C10H14Cl2MnN2O2 (P-1): calculated and measured properties

Volume. Calculations give 9.96 Å³/atom with r²SCAN+rVV10. Measurements give 10.40 Å³/atom (150 K, diffraction).